crystal	space group	case	functional	remark	result	lab value
Al3P2As	No. 156	biaxial ε_∥ = -0.8%, (0001) plane	GW (G0W0@LDA)	-	computed lowest direct bandgap 2.983 eV	-
ZrHfSe10	-	two-dimensional structure, biaxial in-plane strain ε = +1%	LDA	doubtful	work function Φ 5.29 eV	-
GaNaSi2O6 clinopyroxene	-	uniaxial strain ∥ [010]: +2.25%	PET-OMat-S+D3(BJ) (machine-learned potential)	-	average volume per atom 10.7 Å³ per atom	unstrained GaNaSi2O6 (C2/c): volume = 10.43 Å³/atom (295 K, diffraction)
HfTiS4	P-3m1	-	PET-OMat-S+D3(BJ) (machine-learned potential)	-	average volume per atom 20.0 Å³ per atom	-
In3Sc	No. 221	keeping the LaIn3 lattice	CHGNet 0.3.0 (machine-learned potential)	-	isotropic aggregate V_P 2.023 km s⁻¹; v_t (polycrystal) 0.672 km s⁻¹; Debye characteristic temperature from elastic data 75.42 K	-
HgZnSeTe	No. 160	biaxial ε_∥ = -3%, (10-10) plane	PET-MAD-S 1.6 (machine-learned potential)	-	elastic strain energy 12.53 meV per atom; average in-plane stress (tensile positive) -2.296 GPa	-
Ag2K2SeTe	No. 99	-	r²SCAN	-	computed electronic band gap 1.07 eV	-
Ca2TiSnO6	Pmm2	-	PET-OMAD-S (machine-learned potential)	-	average volume per atom 12.5 Å³ per atom	-
GdLaO3	No. 156	biaxial ε_∥ = +2%, (0001) plane	HSE06	-	magnetic moment 1.40 μB per atom	-
Hf2S2SeTe	-	two-dimensional structure	PBEsol	-	work function Φ 4.88 eV	-
CuPt3	No. 47	uniaxial strain ∥ [001]: +1.2%	MEAM (force field)	-	average volume per atom 14.4 Å³ per atom	-
SnHfSe2Te2	No. 6	biaxial ε_∥ = -2.4%, (100) plane	rev-vdW-DF2	-	average DOS within approximately ±0.2 eV of the Fermi level 0.255 states/eV per atom; elastic strain energy 9.063 meV per atom; average in-plane stress (tensile positive) -2.176 GPa	-